Calculated properties

Calculations on LiSr2Fe2N3 in C2/c with r2SCAN meta-GGA yield an average volume per atom of 15.3 Å^3/atom.
Calculations on Fe₂Co₂Ge in R-3m with r2SCAN meta-GGA yield a mass density of 8.63 g/cm3, an energy relative to competing phases of 54 meV atom⁻¹, an energy of cohesion of 4.66 eV atom⁻¹ and a DOS at the Fermi level of 0.44 per eV per atom.
Calculations on rhombohedral LaAlO3 in R-3c with HSE06 hybrid DFT yield a calculated E_g of 5.28 eV. In the lab, LaAlO3 (R-3c) shows a band gap of 5.6 eV (single crystal, optical measurement).
With r2SCAN meta-GGA, we obtain for the (110) surface of L12 Ni3Ge in Pm-3m a work function of 4.69 eV.
With r2SCAN+rVV10, we obtain for Ce₆GaS₁₂ in R-3 a formation enthalpy of -1.98 eV atom⁻¹.
With r2SCAN meta-GGA, we obtain for the (100) surface of Ba4BiInO8 in C2/m a surface energy σ of 0.60 J/m².
Calculations on TiPN₃ in C2/c with HSE06 hybrid DFT yield a calculated lowest direct bandgap of 2.10 eV.
Calculations on Sr₄PdCu₃ in Pmm2 with r2SCAN meta-GGA yield an average volume per atom of 28.1 Å^3/atom.
With r2SCAN+rVV10, we obtain for the (021) face of super-Cmcm InSb a work function of 4.43 eV. In the lab, InSb (F-43m) shows a work function of 4.77 eV (300 K, photoelectric emission).
With r2SCAN+rVV10, we obtain for the (011) surface of La2OSe2 in P21/c an IP of 5.27 eV.
Calculations on SrCaCuO3 in Imm2 with r2SCAN+U yield an average volume per atom of 13.5 Å^3/atom.
With r2SCAN+rVV10, we obtain for the (103) face of AgGe₂Te₃ in Immm a surface energy σ of 0.38 J/m².
With r2SCAN+U, we obtain for Ca₂UF₈ in I4/mmm a calculated lowest direct bandgap of 1.88 eV.
Calculations on the (212) surface of MgTiIn2 in P4/mmm with r2SCAN+rVV10 yield a surface energy σ of 1.22 J/m².
With r2SCAN meta-GGA, we obtain for Hg₂CdSe₃ in Imm2 (temperature: 300, grain: 20) (remark: without scattering by electrons) a lattice thermal conductivity along the most conductive direction at 300 K (BTE, r2SCAN) of 0.70 W/m-K, a lattice contribution to the thermal conductivity at 300 K (directional average, single isotope per element, r2SCAN + BTE) of 0.61 W/m-K, a lattice thermal conductivity along the a axis at 300 K from the Boltzmann transport equation with r2SCAN of 0.54 W/m-K, a BTE-calculated b-direction phonon thermal conductivity κ_ph at 300 K in r2SCAN of 0.70 W/m-K and a lattice thermal conductivity along the c axis at 300 K (BTE, r2SCAN) of 0.57 W/m-K.
With strained cells' levels (r2SCAN, without spin-orbit coupling), we obtain for Ga₂Te₂Se in Cc a deformation potential E_def of the valence band of 2.0 eV.
With r2SCAN meta-GGA, we obtain for Tb₂MgGe₃ in Pnma a mass density of 6.98 g/cm3, an energy relative to competing phases of 24 meV atom⁻¹ and a DOS at the Fermi level of 0.16 per eV per atom.
With r2SCAN meta-GGA, we obtain for the (001) surface of Sr4Ga3Ge in Pmm2 a surface energy σ of 0.39 J/m².
With r2SCAN meta-GGA, we obtain for double perovskite Nd₂MgTiO₆ a lattice thermal conductivity along the most conductive direction at 300 K (BTE, r2SCAN) of 6.28 W/m-K.
With an optimally tuned hybrid (PBE-based, with a spin-orbit correction), we obtain for Y2OS2 in P21/c a calculated optimally tuned hybrid-functional separation between the lowest direct gap and the fundamental gap of 0.10 eV.
With r2SCAN, Reuss's bound at 300 K, we obtain for HfTe₄ in P4/mcc a r2SCAN-calculated K_Reuss at 300 K of 28.6 GPa.
With the bands' velocities (r2SCAN, with PBEsol's spin-orbit correction), we obtain for Th₃Pt in Cmcm a r²SCAN intraband plasma frequency with spin-orbit coupling correction, if any of 3.25 eV.
Calculations on Hf₃C₂O in Immm with r2SCAN meta-GGA yield a shear modulus of 170 GPa and an E of 411 GPa.
Calculations on SrPt₂B in P6₂22 with r2SCAN, from the optical spectrum yield a free-carrier plasma frequency ω_p of 2.90 eV.